[SevenNet-0 (machine-learned potential)] BiSc2AlN4 (No. 47): lowest Γ-point phonon frequency excluding acoustic modes (imaginary reported as negative) = -298.5 cm^-1
[DFT-PBEsol] MgIn3 (No. 139): lowest Γ-point phonon frequency excluding acoustic modes (imaginary reported as negative) = 70.62 cm^-1
[MACE-MPA-0 (machine-learned potential)] Ga2SeTe2 (Cc): lowest Γ-point phonon frequency excluding acoustic modes (imaginary reported as negative) = 34.55 cm^-1
[DFT-PBEsol] CoCN2 (No. 194): lowest Γ-point phonon frequency excluding acoustic modes (imaginary reported as negative) = 78.29 cm^-1
[r2SCAN+D4] BiGaO3 (No. 54), uniaxial strain ε = +1.2% along [001]: lowest Γ-point phonon frequency excluding acoustic modes (imaginary reported as negative) = 15.40 cm^-1, ε∞ (isotropic average) = 4.770, mean long-wavelength refractive index = 2.184
[DFT (LDA)] AlB2 (P6/mmm), +1% uniaxial strain along [0001]: lowest Γ-point phonon frequency excluding acoustic modes (imaginary reported as negative) = 292.1 cm^-1
[DFT (r2SCAN)] NbRuCo2 (No. 123), [001]–[110] shear strain: +1.5%: lowest Γ-point phonon frequency excluding acoustic modes (imaginary reported as negative) = 165.6 cm^-1
[DFT-PBEsol] ScPt2In (No. 63): lowest Γ-point phonon frequency excluding acoustic modes (imaginary reported as negative) = 65.19 cm^-1, EPC constant λ = 0.362, electronic mean free path at T = 300 K = 7.325 nm
[DFT (LDA)] delafossite CuAlO2 (No. 166): lowest Γ-point phonon frequency excluding acoustic modes (imaginary reported as negative) = 159.1 cm^-1, ε∞ (isotropic average) = 5.695, mean long-wavelength refractive index = 2.386, ne − no = -0.372 [experiment: electronic permittivity 3.6 (single crystal, along c, refractive index from interference fringes)]
[DFT-PBEsol] HfTaNb2C4 (No. 65): lowest Γ-point phonon frequency excluding acoustic modes (imaginary reported as negative) = 99.13 cm^-1, EPC constant λ = 0.660, electronic mean free path at T = 300 K = 5.011 nm
[DFT (r2SCAN)] YScAl2N4 (No. 12), (010)-plane biaxial strain: -1.2%: lowest Γ-point phonon frequency excluding acoustic modes (imaginary reported as negative) = 197.5 cm^-1, ε∞ (isotropic average) = 7.148, mean long-wavelength refractive index = 2.674
[PET-OMat-S (machine-learned potential)] Zn2OSe (I-42d): lowest Γ-point phonon frequency excluding acoustic modes (imaginary reported as negative) = 82.71 cm^-1
[HSE12s] BaSrF2 (R-3m), +1.5% biaxial strain in the (0001) plane: lowest Γ-point phonon frequency excluding acoustic modes (imaginary reported as negative) = 74.10 cm^-1
[r2SCAN+D3(BJ)] Sn3Pt2S8Se2 (No. 156), uniaxial strain ε = -1% along [11-20]: lowest Γ-point phonon frequency excluding acoustic modes (imaginary reported as negative) = 13.93 cm^-1
[EAM (force field)] L12 Ni3Pd: lowest Γ-point phonon frequency excluding acoustic modes (imaginary reported as negative) = 160.1 cm^-1
[DFT (r2SCAN)] In2CoNiSb2 (R3m), +0.5% biaxial strain in the (10-10) plane: lowest Γ-point phonon frequency excluding acoustic modes (imaginary reported as negative) = 76.34 cm^-1
[CHGNet 0.3.0 (machine-learned potential)] NaOsO3 (No. 167): lowest Γ-point phonon frequency excluding acoustic modes (imaginary reported as negative) = 50.53 cm^-1
[SevenNet-l3i5+D3(BJ) (machine-learned potential)] NbOFBr2 (C2): lowest Γ-point phonon frequency excluding acoustic modes (imaginary reported as negative) = 43.37 cm^-1
[MACE-MPA-0 (machine-learned potential)] Ca2CoNiIn4 (No. 38): lowest Γ-point phonon frequency excluding acoustic modes (imaginary reported as negative) = 67.30 cm^-1
[r2SCAN+D3(BJ)] monoclinic As2Te3, (001)-plane biaxial strain: -1%: lowest Γ-point phonon frequency excluding acoustic modes (imaginary reported as negative) = 37.74 cm^-1
[DFT (r2SCAN)] GaAl3As3Sb (P3m1), -1.2% biaxial strain in the (0001) plane: lowest Γ-point phonon frequency excluding acoustic modes (imaginary reported as negative) = 47.14 cm^-1
[MACE-MPA-0 (machine-learned potential)] TiWCoCu (No. 47), uniaxial strain ε = -1% along [001]: lowest Γ-point phonon frequency excluding acoustic modes (imaginary reported as negative) = 78.88 cm^-1
[DFT-PBEsol] ordered LiInTe0.5Se1.5 (No. 5): lowest Γ-point phonon frequency excluding acoustic modes (imaginary reported as negative) = 51.66 cm^-1
[DFT-PBEsol] Nb2V2C3 (No. 160): lowest Γ-point phonon frequency excluding acoustic modes (imaginary reported as negative) = 80.00 cm^-1, 300 K lattice-scattering resistivity in the basal plane = 55.45 micro-ohm cm, phonon-induced electrical resistivity in the c direction at 300 K = 82.53 micro-ohm cm, EPC constant λ = 0.635, electronic mean free path at T = 300 K = 3.133 nm